Simulation summary

compound	symmetry	case	method	result	expt.
Rh2IrTe3S6	#12	-	PBEsol	density 6.500 g/cm³; mean distance to the nearest neighbour 2.424 Å; lattice constant a 6.178 Å; lattice constant b 10.60 Å; β of the conventional cell 102.4 °; mean distance from Rh to its 6 nearest neighbours 2.351 Å	-
HfScC2	#194	-	r2SCAN	density 8.124 g/cm³; mean distance to the nearest neighbour 2.316 Å; lattice constant a 3.324 Å; lattice constant c 10.58 Å; mean distance from the C site to its 6 nearest neighbours 2.330 Å	-
KCsSe	#131	-	PBEsol	density 3.223 g/cm³; mean distance to the nearest neighbour 3.476 Å; lattice constant a 5.687 Å; lattice constant c 7.996 Å; mean distance from the K site to its 4 nearest neighbours 3.476 Å	-
ordered Mg0.2Zn0.8Te	#82	-	r2SCAN	density 5.186 g/cm³; mean distance to the nearest neighbour 2.664 Å; lattice constant a 9.775 Å; lattice constant c 6.191 Å; mean distance from Te to its 4 nearest neighbours 2.679 Å	-
Bi3Zn4Cs	#123	-	r2SCAN	density 7.091 g/cm³; mean distance to the nearest neighbour 2.939 Å; lattice constant a 4.559 Å; lattice constant c 11.51 Å; mean distance from the Zn site to its 9 nearest neighbours 3.084 Å	-
Pb3Si5	#121	-	r2SCAN	density 5.874 g/cm³; mean distance to the nearest neighbour 2.491 Å; lattice constant a 5.998 Å; lattice constant c 11.97 Å; mean distance from the Pb site to its 4 nearest neighbours 2.675 Å	-
SnNi5Sb	#123	-	r2SCAN	density 9.121 g/cm³; mean distance to the nearest neighbour 2.545 Å; lattice constant a 3.718 Å; lattice constant c 7.030 Å; mean distance from the Ni site to its first shell of neighbours 2.596 Å	-
CuInLa2	#225	-	r2SCAN	density 6.666 g/cm³; mean distance to the nearest neighbour 3.329 Å; lattice constant a 7.689 Å; mean distance from the In site to its 8 nearest neighbours 3.329 Å	-
BaSrZnGe	R3m	-	r2SCAN	density 4.229 g/cm³; mean distance to the nearest neighbour 2.947 Å; lattice constant a 4.378 Å; lattice constant c 25.76 Å; mean distance from the Ge site to its 3 nearest neighbours 2.530 Å	-
tetradymite-type Hf2PTe2	-	-	r²SCAN+D3(BJ)	density 8.675 g/cm³; mean distance to the nearest neighbour 2.715 Å; lattice constant a 3.800 Å; lattice constant c 29.54 Å; mean distance from the Te site to its 3 nearest neighbours 2.868 Å	a = 3.795, c = 29.14 Å (powder X-ray diffraction)
MgAl2O4 spinel	Fd-3m	+2% uniaxial strain along [110]	r2SCAN	density 3.545 g/cm³; mean distance to the nearest neighbour 1.914 Å; shortest distance from O to its first shell of neighbours 1.907 Å; longest distance from O to its first shell of neighbours 1.955 Å; mean transverse strain -0.536 %	unstrained MgAl2O4 (Fd-3m): density = 3.58 g/cm³ (293 K)
PdKCsO2	#12	-	r2SCAN	density 5.522 g/cm³; mean distance to the nearest neighbour 2.386 Å; lattice constant a 9.963 Å; lattice constant b 6.174 Å; lattice constant c 6.381 Å; β of the conventional cell 107.9 °	-
AcLi2BSe2S2	#42	-	r2SCAN	density 4.829 g/cm³; mean distance to the nearest neighbour 2.262 Å; lattice constant a 9.008 Å; lattice constant b 9.458 Å; lattice constant c 7.650 Å; mean distance from S to its nearest neighbour 1.927 Å	-
Sc2RbBr7	#65	-	r2SCAN	density 3.834 g/cm³; mean distance to the nearest neighbour 2.811 Å; lattice constant a 8.616 Å; lattice constant b 13.97 Å; lattice constant c 5.288 Å; mean distance from the Br site to its first shell of neighbours 2.985 Å	-
B3P2Bi	P3m1	-	r2SCAN	density 5.817 g/cm³; mean distance to the nearest neighbour 2.028 Å; lattice constant a 3.434 Å; lattice constant c 16.96 Å; mean distance from the Bi site to its 4 nearest neighbours 2.255 Å	-
Pt8Ta3Hf	#71	-	r2SCAN	density 19.26 g/cm³; mean distance to the nearest neighbour 2.728 Å; lattice constant a 4.804 Å; lattice constant b 8.499 Å; lattice constant c 9.637 Å; mean distance from Hf to its 10 nearest neighbours 2.816 Å	-